Calculations on AlGaIn6N6P2 [Cm] with SevenNet-0 (machine-learned potential) yield a polycrystalline shear modulus in the Voigt-Reuss-Hill approximation of 32.32 GPa, a polycrystalline Young's modulus (Hill) of 86.85 GPa, a Hill-averaged Poisson ratio of 0.343, a HV (empirical estimate) of 4.881 GPa, a longitudinal wave velocity of the polycrystalline aggregate of 4.881 km s⁻¹ and a polycrystalline shear wave velocity of 2.384 km s⁻¹.
With GGA-PBEsol, we obtain for K2CuCoH6 [P-3m1] a CBM effective mass of 0.80 mₑ.
Measurements on CO2 (solid, Pa-3) find a refractive index of 1.41 (at 589 nm). With MS-B86bl, we obtain for CO2 (carbon dioxide) [Cmce] a strong optical absorption onset E_onset at 10 μm⁻¹ of 8.329 eV, a 589 nm reflectivity of 4.660 %, a refractive index at a wavelength of 589 nm of 1.551, an optical extinction coefficient at a wavelength of 589 nm of 0.000, a refractive index at a wavelength of 193 nm of 1.784 and an optical extinction coefficient at a wavelength of 193 nm of 0.000.
With HSE06+D3, we obtain for SnSc6Te10 [R-3m] (ε_biax = +3% in the (0001) plane, all other strains zero) a ⟨dNN⟩ of 2.932 angstrom, a shortest bond length from Sn to its first coordination sphere of 3.140 angstrom and a maximum first-shell bond length around tin of 3.140 angstrom.
With DFT-LDA, we obtain for Ga2Si2O7 [C2/m] (-3.6% uniaxial strain along [001], other dimensions held) a computed minimum vertical band gap of 3.919 eV.
With r2SCAN meta-GGA, we obtain for IrCo6Ni5 [Cmmm] a cell length a of 3.565 angstrom, a unit-cell edge length b of 10.28 angstrom, a c-axis lattice parameter of 7.234 angstrom, a mass per unit volume of 10.52 g/cc, a ⟨dNN⟩ of 2.449 angstrom and a shortest bond length from Ir to its first coordination sphere of 2.507 angstrom.
Calculations on SrPd3Cu2 [P6/mmm] with r2SCAN meta-GGA yield a mass per unit volume of 8.449 g/cc, a ⟨dNN⟩ of 2.670 angstrom, a cell length a of 5.453 angstrom, a c-axis lattice parameter of 4.075 angstrom and an average Cu-site bond length (6 nearest neighbors) of 2.575 angstrom.
Calculations on Zn4S2SeTe [Fmm2] with AK13 yield a computed bandgap energy of 2.63 eV.
With DFT-LDA, we obtain for Mn2IrZn2PtAl2 [P-4m2] a magnetization M of 0.87 Bohr magnetons per atom.
Calculations on Nb15Co [Cmmm] with SevenNet-0 (machine-learned potential) yield a formation energy of 0.02 eV/atom.
As measured, C4H4N2O3 (P-1) at ambient pressure has a volume of 9.08 Å³/atom (150 K, diffraction). With HSE06+D3, we obtain for C4H4N2O3 [P-1] (pressurized to 3 GPa) a cell volume per atom of 8.0 Å3/atom.
In experiments on ZnO (P63mc), the hole mass is 0.59 m_e (overall value). Calculations on ZnO (zinc monoxide) [P3m1] with GGA-PBEsol yield a hole effective mass (harmonic mean over directions) of 0.391 mₑ and a median ħω of optical transitions of 5.946 eV.